Li3TaO4 (Pmn21) was studied in DD-r2SCANH, where its calculated min. direct gap equals 8.940 eV. As measured, Li3TaO4 (alloy, Fm-3m) has a smallest direct gap of 4.95 eV (diffuse reflectance).
HgClI (P2₁/m, no. 11) was studied in rev-vdW-DF2, where its lowest zone-center optical phonon frequency (negative if imaginary) equals 26.97 cm⁻¹.
Within HSE, hexagonal palladium silicide (-3% (11-20) biaxial strain, out-of-plane dimension fixed) is found to have a density of states within about 0.2 eV of the Fermi energy of 0.153 states/eV per atom, an E_strain of 35.92 meV/atom and an average in-plane stress (tensile positive) of -14.92 GPa.
Pb2CdNSb (P4/mmm) was studied in SCAN, where its calculated band-gap energy equals 0.00 eV.
silicon dioxide (P6₃22, no. 182) (uniaxial strain ε = -3% along [1-100]) was studied in TM (remark: doubtful: the cells may differ in a second way, such as a distortion that only some of them made, so their differences needn't come from the stated change), where its m_h* (harmonic average over directions) equals 1.952 m₀.
Within GGA-PBEsol, Pd₃Co₂In₂ (C2/m, no. 12) is found to have a density ρ of 10.63 g/cm^3, a mean nearest-neighbor separation of 2.538 Å, a unit cell dimension a of 8.479 Å, a cell parameter along the b axis of 4.076 Å, a cell parameter along the c axis of 6.110 Å and a ∠(a, c) of the conventional cell of 99.46 °.
Within HISS, K₃Rb₃H₄Br₂ (C2, no. 5) is found to have a calculated min. direct gap of 5.097 eV, a shear modulus (VRH average) of 7.04 GPa, an E_VRH of 17.86 GPa, a ν_VRH of 0.268, a speed of sound (longitudinal, polycrystalline) of 3.008 km s⁻¹ and a polycrystalline transverse sound velocity of 1.694 km s⁻¹.
bismuth diselenide (R-3m, no. 166) was studied in HSE06+D3(BJ), where its volume per atom equals 25.6 Å^3/atom.
Mn₂Nb₂Cr₃Ru (Pmmm, no. 47) was studied in GGA-PBEsol (remark: doubtful), where its net magnetization equals 0.27 μB per atom.
copper metavanadate (P-1, no. 2) (+2% axial strain along [001] at fixed cross-section) was studied in HSE, where its mean nearest-neighbor separation equals 1.722 Å, its d_min(O–first shell) equals 1.630 Å and its distance from O to its farthest first-shell neighbor equals 1.993 Å.
Within r²SCAN, Mg3WN4 (C2/m) (+1% biaxial strain in the (001) plane) is found to have an electron effective mass of 1.29 m₀.
C₃H₆N₈ (P-1, no. 2) (ε_biax = +1% in the (001) plane) was studied in r2SCAN+D3(BJ) (remark: doubtful), where its electron effective mass equals 4.28 m₀.